Simulation summary

MEAM (force field) gives Al3Mg (No. 65) (under biaxial strain of +3% in the (001) plane, other dimensions fixed) (remark: without LO-TO splitting) a highest Γ-point phonon frequency of 299 1/cm.
DFT-PBEsol gives Al3Ga3N5P (No. 8) ((001)-plane biaxial strain: -1.5%) a strain energy of 5.225 meV/atom and a mean in-plane stress σ_∥ (positive = tensile) of -4.543 GPa.
hybrid DFT (HSE06) gives a sheet of GeS a theoretical minimum direct band gap of 1.941 eV.
PET-OMat-S (machine-learned potential) predicts that AlInCu2Se4 (No. 82) (-1.5% [100] uniaxial strain) has a cell volume per atom of 24 Å^3/atom.
rigid-ion Morse (force field) predicts that cubic perovskite TiBaO3 has an energy difference ΔE with respect to the Pm phase of 0.00 meV/atom.
revTPSS predicts that Zr2CSn MAX phase ((0001)-plane biaxial strain: +0.75%) has an electronic DOS in a window of about ±0.2 eV centered on the Fermi energy of 0.389 states/eV per atom.
SCAN predicts that CoNiAu2Sn4 (C2/m) (-4.5% biaxial strain in the (001) plane, other dimensions held) has an electronic DOS in a window of about ±0.2 eV centered on the Fermi energy of 0.381 states/eV per atom.
DFT (r2SCAN) predicts that TaK2SbO6 (No. 123) (+3% [110] uniaxial strain) has a strain energy of 10.04 meV/atom and a σ (uniaxial, tension positive) of 8.702 GPa.
DFT-PBEsol predicts that pyrargyrite Ag3SbS3 (under biaxial strain of -2.4% in the (0001) plane, other dimensions fixed) has a mean NN distance of 2.408 angstrom, a shortest Sb–neighbor distance in the first coordination shell of 2.505 angstrom and a maximum distance from Sb to its first-shell neighbors of 2.505 angstrom.
DFT-PBEsol gives 3C-GaP an average electron effective mass of 0.30 mₑ. Measurements on it find an electron mass of 0.35 m_e (zincblende).
DFT-PBEsol gives InCsO2 (No. 194) a harmonic mean of the directional hole effective masses of 0.832 mₑ.
DFT-PBE predicts that AlIn3N4 (No. 12) (+1% [010] uniaxial strain) has a maximum distance from In to its first-shell neighbors of 2.438 angstrom and a mean transverse strain ε_trans of -0.225 %.
MACE-MPA-0 (machine-learned potential) gives KCsGe2Cl6 (No. 123) a cell volume per atom of 30 Å^3/atom.
LAK gives SnZn4SiO8 (No. 82) (remark: doubtful: it includes the strain energy of another functional's geometry) a heat of formation of -2.0 eV atom⁻¹.
MS2 predicts that rock-salt NbC has a cell volume per atom of 11 Å^3/atom. In the lab, NbC (Fm-3m) shows a volume of 11.16 Å³/atom (diffraction).
PET-OMat-S+D3(BJ) (machine-learned potential) predicts that W4S3Se5 (P3m1) (-2% biaxial strain in the (0001) plane) has a strain energy of 11.86 meV/atom and a mean in-plane stress σ_∥ (positive = tensile) of -5.138 GPa.